Computed values

## (110)-oriented CaPd₂Sb surface in #62, slab thickness = 7.8 Å
PET-OMat-S (machine-learned potential) results
E_surf: 0.78 J/m^2

## YHfIr₂ in #123, Ti substitutional on Hf, 1/8 substitution
PET-OMat-S (machine-learned potential) results
substitution energy E_sub: 0.48 eV

## Heusler MnCo₂Si in #225, Li substitutional on Co, 1/16 substitution
GGA-PBEsol results
substitution energy E_sub: 0.78 eV

## Ba₂ZnN₂ in #139, neutral O interstitial defect, cell size N_atoms = 25
r²SCAN results
total spin magnetic moment of the cell: 2 Bohr magnetons
highest spin magnetic moment among all atomic sites: 0.265 Bohr magnetons

## ordered In₀.₆Al₀.₄P in #8
HSE results
calculated largest gap near E_F: 1.958 eV
calculated E_gap (HOMO-LUMO): 1.958 eV
lab value: In0.6Al0.4P (alloy, P63mc): band gap = 2.23 eV (nanostructure, 300 K, photoluminescence)

## Sb₂Se₂Te in #166, S substitutional on Se, 1/14 substitution
rVV10 results
substitution energy E_sub: -0.08 eV

## W₄Mo₄Cr in #69
GGA-PBEsol results
B_0: 297 GPa

## Pd3Te2, (010) film, about 11 Å thick
HSE03 results
density of states within about 0.2 eV of the Fermi energy: 0.501 states/eV per atom

## ordered W₀.₈₇₅Mo₀.₁₂₅N in #3, neutral vacancy on the W sublattice (site 3 of 4), supercell size: 32 atoms, reference: pure elements
GGA-PBEsol results
defect formation energy: -2.09 eV

## ordered GaP₀.₂₅As₀.₇₅ in #156, neutral vacancy on the As sublattice (site 2 of 6), cell size N_atoms = 48
r²SCAN+D3(BJ)-ATM results
remark: doubtful
total spin magnetic moment of the cell: 1 Bohr magnetons
highest spin magnetic moment among all atomic sites: 0.110 Bohr magnetons

## MoN in #156, Re substitutional on Mo, 1/18 substitution
HSE results
density of states within about 0.4 eV of the Fermi energy: 0.413 states/eV per atom

## HfTaSi in I4/mmm
WC results
density of states within about 0.2 eV of the Fermi energy: 0.437 states/eV per atom

## CsKNH5 in Cm
GGA-PBEsol results
static k value: 7.0

## (101)-oriented Li₆S₂Se surface in #139, slab thickness = 11.9 Å
vdW-DF results
IP: 5.15 eV

## (112̄0)-oriented AgCu₃Al₂ surface in #156, slab thickness = 8.2 Å
optPBE-vdW results
E_vac − E_F: 4.56 eV

## (110)-oriented Fr₂TlAlF₆ surface in #225, slab thickness = 12.9 Å
HISS results
IP: 7.94 eV

## Fe₅IrCo₈ in #38
GGA-PBEsol results
magnetic moment per atom: 1.74 μB/atom

## (110)-oriented MgSc₃Au₂ surface in #123, slab thickness = 9.7 Å
r²SCAN results
average nearest-neighbor distance: 2.835 Å
slab thickness d between the centres of the outermost atoms: 7.516 Å
shortest interatomic distance: 2.739 Å

## ordered WS₁.₅Se₀.₅ in #10
rev-vdW-DF2 results
volume per atom: 18.6 A^3/atom

## In6GaAs7 in Cm, P substituting for As (site 3 of 7), 1 in 21
r²SCAN results
unit-cell parameter a: 7.399 Å
b lattice parameter: 4.271 Å
c: 24.52 Å
mean distance between the dopant and its 4 nearest neighbours: 2.568 Å
relative variation of the volume per atom: -0.533 %

## ordered BaRuAs₀.₇₅P₀.₂₅ in #107
HSE results
volume per atom: 28.4 A^3/atom

## (001)-oriented SrSeO₃ surface in #11, slab thickness = 18.7 Å
HSE results
EA: 1.25 eV

## YAuBi2 in P4/nmm
PET-OMat-S (machine-learned potential) results
E_f: -0.51 eV/atom

## (001)-oriented perovskite CaPbO₃ surface, slab thickness = 5.7 Å
HSE results
IP: 6.16 eV